Calculated properties

- TiSnSi2O8 (Pm): DFT-PBEsol enthalpy of formation -2.54 eV atom⁻¹
- SnSeS (P1), +1% biaxial strain in the (001) plane, other dimensions held: PBE+D3(BJ) hole effective mass mh* harmonically averaged over directions 0.537 m_e, energy relative to the unstrained structure 2.012 meV atom⁻¹, average of the two in-plane principal stresses (tension taken as positive) 1.365 GPa
- Ge5Si (I-4m2, no. 119): PBEsol+SOC theoretical Eg 0.25 eV
- Hf2TiCN2 (P3m1), +0.5% biaxial strain in the (11-20) plane: DFT-PBE atomic volume 11.4 Å³ per atom
- ordered Cd0.25Zn0.75S0.5Te0.5 (Cmm2, no. 35), +2% (010) biaxial strain, out-of-plane dimension fixed: DFT-PBEsol theoretical direct band gap 0.644 eV
- PtPd2 (Cmcm, no. 63): SevenNet-l3i5 (machine-learned potential) total-energy difference E − E(ordered I4/mmm) -4.428 meV atom⁻¹
- burnt lime (CaO): PBE0 theoretical direct band gap 6.890 eV; vs measured: smallest direct gap 7.08 eV (assigned to Γ though others put the least direct gap at X, at an unstated temperature)
- TaNbN2 (P-3m1), +2.4% biaxial strain in the (0001) plane: DFT-PBE theoretical Eg 0.00 eV
- CsK3Cl4 (Pm-3m), -1.6% biaxial strain in the (001) plane: DFT-PBE (remark: without LO-TO splitting) highest Γ-point phonon frequency 173 cm-1
- ordered Hg0.5Zn0.5S (P63mc, no. 186), under uniaxial strain of +2.25% in the [1-100] direction: DFT-r2SCAN hole effective mass mh* harmonically averaged over directions 0.278 m_e, energy relative to the unstrained structure 2.067 meV atom⁻¹, σ (uniaxial, tension positive) 1.309 GPa
- ordered PbSi1.5Ge1.5C (R3m, no. 160): DFT-PBE atomic volume 20.2 Å³ per atom
- ordered Rb0.5Li0.5PbCl3 (P4/mmm, no. 123): LAK (remark: doubtful: it includes the strain energy of another functional's geometry) enthalpy of formation -1.57 eV atom⁻¹
- ordered WSe0.5Te1.5 (Pm, no. 6), under uniaxial strain of +1.5% in the [010] direction: r2SCAN+rVV10 electronic density of states near the Fermi level (within about 0.4 eV) 0.225 states/eV per atom
- alpha-quartz silicon(IV) oxide, biaxially strained by -1% in the (0001) plane: DFT-PBEsol cell length a 4.909 Å, c lattice constant 5.464 Å, density 2.625 g cm⁻³, nearest-neighbor distance averaged over all atoms 1.620 Å, min. Si–1NN distance 1.620 Å, longest Si bond length in the first coordination shell 1.625 Å; vs measured: unstrained SiO2 (alpha-quartz, P3121): a = 4.92, c = 5.403 Å (powder XRD); unstrained SiO2 (β-quartz (low-temperature form, trigonal), P3121): density 2.65 g/cm³ (293 K)
- Ir2PtNiSi4 (Pm, no. 6): DFT-PBE density 10.89 g cm⁻³, nearest-neighbor distance averaged over all atoms 2.397 Å, cell length a 5.368 Å, cell length b 3.525 Å, c lattice constant 6.046 Å, interaxial angle β in the conventional cell 90.43 deg
- CuAu-ordered In0.5Ga0.5Sb, uniaxially strained by +2% along [110], zero transverse strain: DFT-PBEsol nearest-neighbor distance averaged over all atoms 2.726 Å, min. Sb–1NN distance 2.695 Å, longest Sb bond length in the first coordination shell 2.818 Å